Calculated properties

Calculations on the PrRhAl(112) surface [Pnma] with DFT (r2SCAN) yield an E_vac − E_F of 3.4 eV.
Calculations on the Cs4SrH6(21-31) surface [R-3c] with DFT (r2SCAN) yield a surface formation energy of 0.2 J/m2.
With r2SCAN+rVV10, we obtain for In15MoSe16S8 [Cm] a bulk modulus B_0 of 19 GPa.
With r2SCAN+rVV10, we obtain for Hf2N2S [P-3m1] a V/N of 14 Å^3/atom.
With the study of doping limits (r2SCAN+rVV10, against HSE06's band edges), we obtain for CuZn2GaTe4 [I-42m] an n-type doping limit below the conduction band minimum of 0.91 eV, a p-type doping limit above the VBM of 0.04 eV and a larger of the n-type and p-type doping limits of 0.91 eV.
With DFT (r2SCAN), we obtain for YNi5B2 [Immm] a density of 7.61 g cm⁻³, an E_compound − E_competing phases of 19 meV atom⁻¹, a cohesive energy per atom of 5.40 eV atom⁻¹ and a total density of states (TDOS) at E_F of 0.49 per eV per atom.
Calculations on FeTa2O6 [P42/mnm] with DFT (r2SCAN) yield a density of 8.21 g cm⁻³, an E_compound − E_competing phases of -14 meV atom⁻¹ and a cohesive energy per atom of 6.92 eV atom⁻¹. In the lab, it shows a density of 7.9 g/cm³ (tapiolite, 298 K).
Calculations on CdThMo3O12 [P6_3/m] with hybrid DFT (HSE06) yield a calculated smallest direct gap of 5.32 eV, a density of 4.99 g cm⁻³ and an E_compound − E_competing phases of -7 meV atom⁻¹.
With DFT (r2SCAN), we obtain for Y24Al7WO48 [P1] a V/N of 13 Å^3/atom.
With DFT (r2SCAN), we obtain for L21 Cu2HfAl a density of 9.45 g cm⁻³, an E_compound − E_competing phases of 14 meV atom⁻¹, a cohesive energy per atom of 4.79 eV atom⁻¹ and a total density of states (TDOS) at E_F of 0.28 per eV per atom.
Calculations on ErNiSb [P6_3/mmc] with DFT (r2SCAN) yield an enthalpy of formation of -0.9 eV atom⁻¹.
Calculations on Ti8V15O52(AsO4) [R3] with DFT (r2SCAN) yield a density of 2.86 g cm⁻³, an E_compound − E_competing phases of 1 meV atom⁻¹ and a cohesive energy per atom of 6.06 eV atom⁻¹.
Calculations on the Ni3PtSi4(012) surface [P2_1/m] with DFT (r2SCAN) (remark: on (012), O next to Si, H to Pt) yield a r2SCAN activation energy for dissociation of adsorbed H2O of 0.33 eV and a r2SCAN transition-state energy for H2O dissociation of -0.354 eV.
Calculations on MnTe2 [Pnnm] with DFT (r2SCAN) yield a bulk modulus B_0 of 39 GPa. In the lab, it shows a bulk modulus of 36 GPa (marcasite).
Calculations on AuSb [Pmma] with r2SCAN+rVV10 (remark: with spin-orbit coupling) yield an E_compound − E_competing phases of 103 meV atom⁻¹.
Calculations on VCuAl2 [P4/mmm] with r2SCAN+rVV10 yield a net spin moment of 0.0 μB/atom.
Calculations on ZnBeTe2 [P-4m2] with HSEsol yield a calculated smallest direct gap of 2.68 eV, a calculated E_gap with SO coupling of 2.08 eV, a density of 5.51 g cm⁻³ and an E_compound − E_competing phases of 22 meV atom⁻¹.
With DFT (r2SCAN), we obtain for Na3Ti8O16 [Pm] a V/N of 11 Å^3/atom.
Calculations on an interstitial Li atom (Li_i) in Hg4BeSe5 [I-4] with the study of a defect (r2SCAN+rVV10, against HSE06's band edges) yield a defect formation enthalpy at mid-gap E_F under the growth conditions most favourable to the defect of -0.01 eV and a ΔE_f of the interstitial (E_F at mid-gap, μ of the pure element) of -1.89 eV.
With hybrid DFT (HSE06), we obtain for CaNiSi2O6 [C2/c] a V/N of 11 Å^3/atom. Measurements on it find a volume of 10.88 Å³/atom (diffraction).
With DFT (r2SCAN), we obtain for the Bi2Si3O9(0001) surface [P6_3/m] a χ (semilocal DFT) of 0.45 eV and a semilocal ionization energy of 4.90 eV.
Calculations on Hf3Te2 [I4/mmm] (scheme: MBD-FI, parts: layers) with HSE06 without dispersion (on r2SCAN+D4's structures) yield a HSE06 exfoliation energy without dispersion correction of 3.1 meV/Å^2.
Calculations on the Fe3Rh4Si(114) surface [I4/mmm] with DFT (r2SCAN) yield a surface formation energy of 1.9 J/m2.
With DFT (r2SCAN), we obtain for the Ni5Ge3(001) surface [C2/c] (nonmagnetic calculation) a surface formation energy of 1.5 J/m2.
Calculations on AgIn3Sb2Te2 [P-4m2] with r2SCAN+rVV10 yield an enthalpy of formation of -0.3 eV atom⁻¹.
Calculations on the Nb5Se2S2(20-1) surface [C2/m] with DFT (r2SCAN) yield an E_vac − E_F of 3.6 eV.
Calculations on Rh2InSi [Pmmn] with r2SCAN+rVV10 yield a shear modulus of elasticity of 60 GPa and an elastic modulus (E) of 160 GPa.
Calculations on Gd3CuO6 [P-1] with DFT (r2SCAN) yield a calculated electronic band gap of 1.0 eV.
Calculations on AlGeTe [R-3m] with evGW0 from r2SCAN yield a lowest direct quasiparticle bandgap at the evGW₀ level of 1.46 eV.
With RPBE, we obtain for the (105) surface of In2SbTe3 [Immm] an E_vac − E_F of 4.3 eV.
With DFT (r2SCAN), we obtain for an interstitial He atom (He_i) in LaMnSbO6 [P312] a binding energy of an extra helium atom to the host lattice of -0.72 eV, an excess volume of the cell with one added He atom over the pristine cell of 2.7 Å^3 and a total magnetic moment of the cell with one extra He atom relative to the pristine cell of 0.00 μ_B.
Calculations on the (110) surface of Ti2CoRh [P4/mmm] with DFT (r2SCAN) yield an E_vac − E_F of 4.3 eV.